## magnesium indium telluride MgIn2Te4 (I-4)
r2SCAN meta-GGA results
high-frequency dielectric constant ε_∞ (r2SCAN): 7.54

## lithium boride LiB (R-3m)
r2SCAN meta-GGA results
magnetic moment per atom: 0.00 μB/atom

## K-In compound K2In7 (P-3m1)
PBEsol with the coupling to phonons results
electronic specific heat coefficient γ: 17.96 mJ/(mol K²)

## CsBi(SO4)2 (R-3)
r2SCAN+rVV10 results
magnetic moment per atom: 0.00 μB/atom

## MoO2Br2 (Cc)
r2SCAN+rVV10 results
frequency of the lowest-lying optical mode: 50 cm-1
highest zone-centre phonon wavenumber with the longitudinal-optical (LO) correction: 944 cm-1

## LiMgN (Pnma)
r2SCAN+rVV10 results
crystallographic density D_x: 2.44 g/cm³
decomposition energy (negative if stable): -64 meV atom⁻¹
atomization energy per atom: 3.55 eV atom⁻¹
experiment: LiMgN (antifluorite type): density = 2.41 g/cm³

## ZrH2O (P63/mmc)
vdW-DF3-opt2 results
mean atomic volume: 8.8 A^3/atom

## lead zinc telluride PbZnTe2 (P3m1)
HSE06 hybrid DFT results
theoretical energy gap: 1.44 eV

## TaNbSe2Cl2 (P3m1)
r2SCAN meta-GGA results
hole effective mass in the heaviest direction: 1.89 m_e
vertical energy spacing from the valence band edge to the next band below: 0.66 eV
smallest splitting between the lowest and next conduction bands near the conduction band minimum: 0.44 eV
smallest energy separation to the next band among states near the valence band maximum: 0.22 eV
avg. in-plane m_h* from r2SCAN: 0.97 m_e

## rock-salt YTe
r2SCAN meta-GGA results
mean atomic volume: 29.3 A^3/atom
experiment: volume = 28.57 Å³/atom (diffraction)

## Na3CuOTe (I4mm)
r2SCAN meta-GGA results
magnetic moment per atom: 0.00 μB/atom

## sodium copper antimonide NaCuSb (F-43m)
r2SCAN meta-GGA results
enthalpy of formation: -0.14 eV atom⁻¹

## CsW4S8 (P-1)
r2SCAN+rVV10 results
mean atomic volume: 24.5 A^3/atom

## cesium lead oxide Cs2Pb2O3 (R-3m)
HSE06 hybrid DFT results
theoretical direct band gap: 2.09 eV
crystallographic density D_x: 6.22 g/cm³
decomposition energy (negative if stable): 13 meV atom⁻¹

## YBi2O3Cl3 (P21/m)
r2SCAN+D4 results
enthalpy of formation: -2.16 eV atom⁻¹

## Cs4Te2Se3S (P1)
DD-RSH-CAM with spin-orbit coupling results
theoretical energy gap: 2.21 eV

## thallium tantalum sulfide Tl2Ta3S6 (R32)
r2SCAN+rVV10 results
enthalpy of formation: -1.12 eV atom⁻¹

## Y-Al compound Y3Al (Pm-3m)
r2SCAN+rVV10 results
crystallographic density D_x: 4.48 g/cm³
decomposition energy (negative if stable): 60 meV atom⁻¹
atomization energy per atom: 4.39 eV atom⁻¹
N(E_F): 0.80 per eV per atom

## cesium lithium terbium fluoride Cs2LiTbF6 (Fm-3m)
r2SCAN meta-GGA results
remark: 4f levels left out
theoretical energy gap: 8.42 eV

## cobalt copper germanide Co2CuGe (I4/mmm)
r2SCAN meta-GGA results
crystallographic density D_x: 9.28 g/cm³
decomposition energy (negative if stable): 113 meV atom⁻¹
atomization energy per atom: 4.25 eV atom⁻¹
N(E_F): 0.67 per eV per atom

## Na3SbS4 (I-43m)
r2SCAN, of the electrons alone, at long wavelengths results
refractive index: 2.090
optical anisotropy Δn: 0.000

## lanthanum iron aluminum oxide La2FeAlO6 (R-3)
r2SCAN+U results
mean atomic volume: 11.6 A^3/atom

## CsVWO6 (P1)
r2SCAN meta-GGA results
crystallographic density D_x: 5.83 g/cm³
decomposition energy (negative if stable): 2 meV atom⁻¹
atomization energy per atom: 5.84 eV atom⁻¹

## PtAu (P4/mmm)
r2SCAN meta-GGA results
electrical resistivity of a square nanowire 8 nm wide at 300 K (r2SCAN): 12.7 μΩ cm